Simulation summary

## chalcopyrite magnesium silicon phosphide
vdW-DF3-opt2 results
average volume per atom: 21 Å^3/atom
observed: volume 20.65 Å³/atom (diffraction)